DFT results

hexagonal gallium monosulfide, freestanding sheet, 2 ML by LDA => conduction band minimum below the vacuum level 4.1 eV
SiPCl (space group P1), Cl-site Se, 1 in every 10 substituted by PBE+D3(BJ) => lattice parameter along the a axis 5.517 Å, b lattice parameter 5.571 Å, c lattice constant 6.152 Å, mean shortest interatomic distance from the doping site 2.277 Å, change in average atomic volume -2.997 %
Bi4S4ICl3 (space group Pm) by SevenNet-0+D3(BJ) (machine-learned potential) => G$_H$ 8.27 GPa, Young's modulus E in the Hill approximation 22.12 GPa, frequency of the highest optical mode at Γ in the computed cell 272.0 cm^-1, ΔH$_{mix}$ relative to BiSCl (Pnma) and BiSI (Pnma) 7.530 meV/atom, polycrystalline Poisson's ratio ν (Hill average) 0.338
indium aluminum nitride InAl$_2$N$_3$ (space group P3m1), neutral N vacancy (site 1 of 6), 36-atom simulation cell by PBE0 => computed largest energy gap near the Fermi level 2.213 eV, computed energy separation between the highest filled and lowest empty states 0.000 eV
Cs2Pd3Se4 (space group Fmmm) by r2SCAN => computed band-gap energy 1.2 eV
rock salt hafnium(IV) carbide by LDA => average DOS within approximately ±0.4 eV of the Fermi level 0.150 states/eV per atom
hcp Pb (space group P63/mmc) by PET-OMAD-S (machine-learned potential) => volume 30 Å³/atom; vs observed: volume 29.31 Å³/atom (diffraction)
BiSbSeTe$_2$ (space group C2/m), freestanding sheet, 2 ML by PBE+D3(BJ) => valence band maximum below the vacuum level 4.9 eV